{"formula": "In4AuCu", "sg": "P4/mmm, no. 123", "xc": "OFR2", "remark": "doubtful: it includes the strain energy of another functional's geometry", "E_f [eV/atom]": -0.2}
{"formula": "Ni2PtY3", "sg": "P4/mmm, no. 123", "xc": "PBEsol", "E_f [eV/atom]": -0.6}
{"formula": "Pd4Ca2SiGeP2", "sg": "Amm2, no. 38", "xc": "HSE06", "E_f [eV/atom]": -0.9}
{"formula": "Ga4InAgTe4Se4", "sg": "P-42m, no. 111", "xc": "r2SCAN", "E_f [eV/atom]": -0.5}
{"formula": "Cu3Ni", "sg": "Pmmm, no. 47", "xc": "MS-B86bl", "E_f [eV/atom]": 0.0}
{"formula": "InPd2", "sg": "R3m, no. 160", "xc": "PET-OMAD-S (machine-learned potential)", "E_f [eV/atom]": -0.3, "observed": "InPd2 (Pnma): formation enthalpy = -181.2 kJ/mol (powder, 320 K, liquid-tin solution calorimetry)"}
{"formula": "half-Heusler HfIrAs", "sg": "F-43m", "xc": "PBEsol", "E_f [eV/atom]": -0.9}
{"formula": "CaHOAt", "sg": "C2/m", "xc": "HSE06", "E_f [eV/atom]": -2.0}
{"formula": "NaS3", "sg": "Imm2, no. 44", "xc": "HSE06", "E_f [eV/atom]": -0.4}
{"formula": "KSe8", "sg": "I-4m2, no. 119", "xc": "MACE-MPA-0 (machine-learned potential)", "E_f [eV/atom]": -0.2}
{"formula": "ZrHfCTe", "sg": "P-6m2, no. 187", "xc": "PBEsol", "E_f [eV/atom]": -1.0}
{"formula": "MgHg3STe3", "sg": "Amm2", "xc": "PET-OMat-S (machine-learned potential)", "E_f [eV/atom]": -0.3}
{"formula": "Al8Y3Ba", "sg": "P3m1, no. 156", "xc": "r2SCAN", "E_f [eV/atom]": -0.4}
{"formula": "TaWGeSi3", "sg": "Cm, no. 8", "xc": "LDA", "remark": "doubtful: it includes the strain energy of another functional's geometry", "E_f [eV/atom]": -0.4}
{"formula": "Cu2CaSiS2Se2", "sg": "Fmm2, no. 42", "xc": "PET-OMAD-S (machine-learned potential)", "E_f [eV/atom]": -0.8}
{"formula": "ZnBa2As2", "sg": "Ibam, no. 72", "xc": "HSE06", "E_f [eV/atom]": -1.1}
{"formula": "AlGaTa4C2", "sg": "P-6m2, no. 187", "xc": "r²SCAN+D3(BJ)-ATM+SOC", "E_f [eV/atom]": -0.6}
{"formula": "FeVP", "sg": "P63/mmc, no. 194", "xc": "HSE06", "E_f [eV/atom]": -0.1}
{"formula": "CuAuBa2", "sg": "R3m, no. 160", "xc": "TM", "remark": "doubtful: it includes the strain energy of another functional's geometry", "E_f [eV/atom]": -0.3}
{"formula": "MgNiY2", "sg": "P4/mmm, no. 123", "xc": "LDA", "E_f [eV/atom]": -0.2}
{"formula": "CuPdLaY", "sg": "F-43m, no. 216", "xc": "r2SCAN", "E_f [eV/atom]": -0.5}
{"formula": "InLu2YMg2", "sg": "P3m1, no. 156", "xc": "LDA", "E_f [eV/atom]": -0.2}
{"formula": "Zn2AuNiSr", "sg": "Cmcm, no. 63", "xc": "r²SCAN+rVV10", "E_f [eV/atom]": -0.3}
{"formula": "ordered W0.75Mo0.25", "sg": "Cmmm, no. 65", "xc": "SevenNet-l3i5 (machine-learned potential)", "E_f [eV/atom]": 0.0}
{"formula": "VHf3C4", "sg": "Pmmm, no. 47", "xc": "PBEsol", "E_f [eV/atom]": -0.8}
{"formula": "PdRuGe2", "sg": "P4/mmm, no. 123", "xc": "PBEsol", "E_f [eV/atom]": -0.2}
{"formula": "Cs2KRbTe2", "sg": "P-4m2", "xc": "r²SCAN+rVV10", "E_f [eV/atom]": -1.2}
{"formula": "AlVTiN", "sg": "P-6m2, no. 187", "xc": "HSE06", "E_f [eV/atom]": -1.0}
{"formula": "Re2MoS5Te", "sg": "Cm", "xc": "r²SCAN+D3(BJ)", "E_f [eV/atom]": -0.6}
{"formula": "InAg2BO4", "sg": "I-4, no. 82", "xc": "r2SCAN", "E_f [eV/atom]": -1.3}
{"formula": "Y3LaC8", "sg": "Immm, no. 71", "xc": "TPSS", "remark": "doubtful: it includes the strain energy of another functional's geometry", "E_f [eV/atom]": -0.4}
{"formula": "Cd2Zn3BeS4Se2", "sg": "P1, no. 1", "xc": "PBEsol", "E_f [eV/atom]": -0.8}